Calculated properties

crystal, symmetry, system, theory, remark, result, lab value
Fe₃Pt, -, "thin film exposing the (111) face, around 8 angstroms thick, outermost platinum swapped out for gold", GGA-PBE, -, net magnetic moment 2.1 μB per atom, -
Si, C2/m, "(001) surface, 20.4 Å film, hydrogen-capped", HSE06@PBE, -, electron affinity 3.8 eV, -
TiHfB₄, "P6/mmm, #191", "neutral titanium vacancy (V_Ti), 24-atom supercell, elemental reference states", PET-OMAD-S (machine-learned potential), -, formation energy 5.3 eV, -
Be₃Te₂S, "Cc, #9", -, PET-MAD-S 1.6 (machine-learned potential), -, energy of mixing from BeS and BeTe in the F-43m structure 59.32 meV/atom, -
(111) cubic cadmium difluoride surface, -, 15.9 Å thick, GGA-PBE, -, mean distance to the nearest neighbour 2.379 Å; distance between the film's outermost nuclei 14.34 Å; shortest distance between two atoms 2.378 Å, -
PtPd₃Ge₂Si₂, "Pm, #6", -, GGA-PBEsol, -, density of states within about 0.4 eV of the Fermi level 0.266 states/eV per atom, -
BiAsN2F2, C2/c, "sheet, 1 layer", PBE+D3(BJ), -, cleavage energy 0.3 J/m², -
aluminium antimonide (AlSb), -, -, GGA-PBEsol, -, shear modulus (Hill average) 28.74 GPa; Young's modulus (Hill average) 73.21 GPa; elastic constant C11 80.41 GPa; elastic constant C12 40.56 GPa; elastic constant C44 36.74 GPa; longitudinal speed of sound in a polycrystal 4.680 km/s, "shear modulus = 32.5 GPa (isotropic average), Young's modulus = 83 GPa (polycrystal, 298 K), C11 = 87.69 GPa (zinc blende, 300 K), C12 = 44.2 GPa (single crystal, 298 K, adiabatic), C44 = 41 GPa, longitudinal speed of sound = 4.91 km/s"
(010) InSc₃N₄ surface, "P2₁/m, #11", 6.5 Å thick, GGA-PBE, -, electron affinity 3.2 eV, -
RuNi, R-3m, "neutral B interstitial, 32-atom cell, Ni-rich", r2SCAN meta-GGA, -, formation energy -0.3 eV, -
(110) NbTaTiC₃ surface, "I4mm, #107", 6.7 Å thick, r2SCAN+rVV10, -, density of states within about 0.2 eV of the Fermi level 0.236 states/eV per atom, -
(100) Ru₂ThGe₂ surface, "I4/mmm, #139", 8.5 Å thick, r2SCAN meta-GGA, -, work function 4.2 eV, -
AlIn₂N₃, -, "thin film exposing the (100) face, approximately 10 Å thick, indexed in the unit cell of the ordered structure", revTPSS, -, ionization potential 5.1 eV, -
(100) FeNi surface, "Pmmn, #59", 3.8 Å thick, r2SCAN meta-GGA, -, work function 3.9 eV, -
Zr₄CN₃, "Pm3̄m, #221", "neutral carbon-on-nitrogen antisite defect (C_N), 32-atom host supercell", GGA-PBEsol, -, density of states within about 0.4 eV of the Fermi level 0.300 states/eV per atom, -
Al₂InP₃, "Imm2, #44", "neutral phosphorus vacancy (V_P) (next to 3 Al and 1 In), 30-atom host supercell", GGA-PBEsol, "doubtful: the moment doesn't fit the electron count, so bands are partly filled on this k-mesh", net spin moment of the cell 0.770 μB; largest spin moment on one atom 0.049 μB, -
θ-Ga₂Cu, "P4/mmm, #123", "neutral copper-on-gallium antisite defect (Cu_Ga), 24-atom host supercell, Cu-rich regime", GGA-PBE, doubtful: it includes the strain energy of another functional's geometry, formation energy 0.0 eV, -
wurtzite InN, P63mc, "(10-10) surface, 9.3 Å film", MACE-MPA-0 (machine-learned potential), -, surface energy 1.2 J/m², -
TaSbO₅, "Pm, #6", "nitrogen-for-oxygen substitution (N_O) (next to 2 Sb), 1-in-20 replacement", revPBE, doubtful: it includes the strain energy of another functional's geometry, substitution energy 3.7 eV, -
WMoTeS3, -, sheet, PET-OMat-S (machine-learned potential), -, energy of mixing from WMoTe4 and WMoS4 as such sheets -32.68 meV/atom, -
magnesium tin nitride (MgSnN₂), "P3m1, #156", "(112̄0)-oriented surface, 6.9 Å thick", HSE03, -, theoretical smallest direct gap 1.149 eV, "bulk MgSnN2 (alloy, Fm-3m): band gap = 2.3 eV"
LiRbO, "P6₃/mmc, #194", "nickel-for-lithium substitution (Ni_Li), 1-in-8 replacement", RPBE, -, net spin moment of the cell 1 μB; largest spin moment on one atom 0.828 μB, -
alpha-anhydrous magnesium chloride, -, "free-standing 2D crystal, layer number N = 1", HSE06 hybrid DFT, -, theoretical band gap 7.5 eV, bulk MgCl2 (R-3m): band gap = 9.2 eV
GeSiO₄, "P2₁, #4", "neutral oxygen vacancy (V_O) (site 1 of 4), 24-atom supercell, elemental reference states", MACE-MPA-0+D3(BJ) (machine-learned potential), -, formation energy 3.8 eV, -